Formula  Symmetry  Case  lab value  Functional  Remark  Result
Y3PdC  Cmcm  compare: mixture  -  DFT-LDA  -  volume V calculated within the local density approximation (LDA) 20.43 Å^3/atom; formation energy in the local density approximation -0.511 eV atom⁻¹
RbAu3Te2  P-3m1  -  -  r²SCAN+rVV10  -  frequency of the lowest-lying optic mode at the zone centre 20 cm⁻¹; highest phonon frequency at Γ with the non-analytical term correction 207 cm⁻¹
Ta2NbN3S3  P-1  -  -  r2SCAN meta-GGA  -  electron effective mass 0.56 m0
TlAgI2  I4/mcm  -  -  r²SCAN+rVV10  -  formation energy from the elements -0.5 eV atom⁻¹
tetragonal KAcO2  I41/amd  -  -  r2SCAN meta-GGA  -  formation energy from the elements -2.7 eV atom⁻¹
antiperovskite Ni3InC  -  wavelength: 633, thickness: 10  -  DFT (PBEsol)  -  CIELAB b* 10; C*_ab 11; solar absorption efficiency of a flat surface 53 %; daylight transmittance at a film thickness of 10 nm 41 %; hyperbolic bandwidth 0.00 eV; reflectance contrast between polarisations at 633 nm 0 points
NaLiCaCl4  Imma  temperature: 300  -  Boltzmann equation in PET-MAD, on a structure that the potential relaxed and DFT didn't  -  off-diagonal share of the lattice thermal conductivity at 300 K in an MLIP-based BTE calculation 10 %; proportion of heat-carrying phonon scattering due to 4-phonon interactions at 300 K (Peierls-Boltzmann equation, machine-learning force field) 13 %; MFP below which phonons contribute 50% of κ_lat at 300 K (ML potential, BTE) 21.9 nm
L12 ThRh3  -  -  -  DFT (PBEsol)  -  crystal density 13.34 g cm⁻³; density of states at the Fermi level 0.78 per eV per atom
orthorhombic Sr3Au2O6  Pmmm  -  -  r2SCAN meta-GGA  -  formation energy from the elements -1.9 eV atom⁻¹
rhombohedral BaPbF4  R-3m  -  -  HSE06 hybrid DFT  -  magnetization M 0.0 μB per atom
monoclinic LuMgF5  C2/c  -  -  r2SCAN meta-GGA  without LO-TO splitting  maximum zone-center phonon frequency (no LO-TO splitting) 583 cm⁻¹
tetragonal LaNi2P2  I4/mmm  -  resistivity 152 μΩ cm (polycrystal, 300 K, four-probe ac)  DFT (PBEsol)  -  ρ(300 K) 24 μΩ-cm
tetragonal KAg2PS4  I-42m  gap: HSE06, wavelength: 589, thickness: 500  -  r²SCAN with independent particles and HSE06's gap, at 589 nm  -  index of refraction at λ = 589 nm (if hν is below the direct bandgap) 2.42; birefringence Δn at 589 nm for a photon energy below the direct gap 0.150
BaRuC  P42/mmc  -  -  r²SCAN+rVV10  -  formation energy from the elements 0.5 eV atom⁻¹
Nb2SnC MAX phase  P63/mmc  -  -  r2SCAN meta-GGA  -  hyperbolic bandwidth 0.00 eV; C*_ab 5; lightness in CIE L*a*b* colour space 73; red–green coordinate a* 4; CIELAB b* -1; minimum plasma frequency over polarization directions 4.25 eV
GaSbO4  Cmmm  -  -  r2SCAN meta-GGA  -  cell volume per atom 11 Å^3/atom
tetragonal Li4H3  P4/mmm  -  -  r2SCAN meta-GGA  -  minimum plasma frequency over polarization directions 2.64 eV; solar absorption efficiency of a flat surface 71 %; Q_LSP (−ε′/ε″) at 633 nm 0.00; reflectivity at 633 nm 11 %; daylight transmittance at a film thickness of 10 nm 83 %
GaAlSe2  R3m  -  -  r²SCAN+rVV10 with independent particles and HSE06's gap, where absorption reaches 1 per μm  by direct transitions alone, 0.70 eV above the indirect gap  photon energy at which the absorption coefficient reaches 1 μm⁻¹ 2.55 eV
tetragonal KLu2Au3  P4/mmm  -  -  r2SCAN meta-GGA  -  cell volume per atom 24 Å^3/atom
hexagonal KBaBi  P63/mmc  -  -  HSE06 hybrid DFT  -  computed minimum direct band gap 0.36 eV
triclinic LuBi2ReO8  P1  -  -  r2SCAN meta-GGA  -  computed band-gap energy 2.5 eV
orthorhombic Ba3NbSbAs2O  Pnma  -  -  r²SCAN+rVV10  -  crystal density 4.93 g cm⁻³; formation energy ΔE_cp relative to the most competing phases 62 meV per atom; cohesive energy per atom 4.74 eV atom⁻¹
monoclinic PbLaAlS4  P21  -  -  r2SCAN meta-GGA  -  computed minimum direct band gap 3.15 eV
monoclinic ordered Hf0.5Zr0.5I2  P21/m  -  -  r²SCAN+rVV10  -  formation energy from the elements -0.9 eV atom⁻¹